DFT results

- ordered Sn0.25Si0.25Ge0.5 [P3m1, trigonal], uniaxial [11-20] strain of +2.4%, laterally clamped: DFT (PBE) mean nearest-neighbor separation 2.521 angstrom, distance from germanium to the closest atom in its first coordination shell 2.427 angstrom, longest Ge bond length in the first coordination shell 2.694 angstrom
- Fe6PtAg [P4/mmm, tetragonal]: DFT-LDA average DOS within approximately ±0.2 eV of the Fermi level 1.276 states/eV per atom, spin polarisation in the vicinity of the Fermi level -26.27 %, largest atomic spin magnetic moment 2.519 Bohr magnetons
- PdCu2O4 [I41/a, tetragonal]: PET-MAD-S 1.6 (machine-learned potential) isotropic shear modulus μ (Hill approximation) 52.58 GPa, Hill Young's modulus E_H 140.2 GPa, elastic modulus C11 255.5 GPa, elastic modulus C12 102.9 GPa, elastic modulus C13 74.30 GPa, elastic modulus C33 251.9 GPa
- copper(I) gallium oxide [R3m, rhombohedral], under 3 GPa pressure: DFT (PBE) ΔV/V_0 -2.942 %
- ordered Cd0.5Hg0.5S0.5Se0.5 [P3m1, trigonal]: PBE+D3 bulk modulus B 63 GPa
- ordered Sr0.5Ca0.5TiO3 [Cmmm, orthorhombic]: HSE06 hybrid DFT calculated band gap 3.4 eV
- Pt4Ni2Ge3 [Amm2]: PET-OMat-S (machine-learned potential) lowest zone-centre optic mode frequency (negative when imaginary) 37.25 cm^-1
- InGaN2 [P-4m2], +2% uniaxial strain along [100]: PBE+D3(BJ) E(ε) − E(0) 3.183 meV per atom, uniaxial stress σ (positive in tension) 3.715 GPa
- sinoite (disilicon dinitride oxide), under uniaxial strain of +1% in the [100] direction: DFT-LDA a 8.976 angstrom, lattice parameter b 5.477 angstrom, unit-cell parameter c 4.838 angstrom, volumetric mass density 2.798 g/cm3, mean nearest-neighbor separation 1.665 angstrom, distance from silicon to the closest atom in its first coordination shell 1.630 angstrom; vs observed: Si2N2O (Cmc21): a = 8.891, b = 5.478, c = 4.83 Å (diffraction, on the paper's own axes); unstrained Si2N2O (sinoite, Cmc21): density 2.84 g/cm³
- cubic cesium tribromogermanate: r2SCAN meta-GGA elastic modulus C44 11.78 GPa, Poisson's ratio from the Hill-averaged bulk and shear moduli 0.257, polycrystalline longitudinal elastic wave velocity v_l 3.245 km/s, aggregate shear-wave velocity V_S 1.857 km/s, Debye temperature from elastic wave velocities 189.8 K
- cubic barium zirconium oxide [Pm-3m, cubic]: DFT-LDA calculated E_g (direct) 3.274 eV; vs observed: smallest direct gap 4.89 eV (cubic perovskite, UV-visible transmittance)
- ordered YIn1.5Al0.5N3 [Cm, monoclinic], in the Y2Sc3AlN6 lattice: revTPSS (remark: doubtful) m_h* (harmonic average over directions) 0.276 m_0